First-principles data

Sn2MoSe2Te4 [P3m1] | HSE06 hybrid DFT | DOS near EF (about ±0.2 eV) 0.274 states/eV per atom
AgFeZn₂ [P4/mmm] | DFT (PBEsol) | cell volume per atom 13.6 Å^3/atom
delta-Al₃Ni₂ [P3̄m1], [11̄00], [112̄0] shear strain component = +4.5% | HSE06 hybrid DFT | computed bandgap 0.00 eV
L21 Co₂FeSi | HSEsol | single-crystal elastic constant C44 169.9 GPa | maximum atom-resolved spin moment 3.293 μB | Poisson's ratio (Voigt–Reuss–Hill average) 0.259 | vL (polycrystal) 7.362 km s⁻¹ | vt (polycrystal) 4.196 km s⁻¹ | θD from the mean sound velocity 628.8 K [experimental value: ordered moment = 2.6 μB (L2_1 full Heusler, for Fe, 300 K, XMCD at L2)]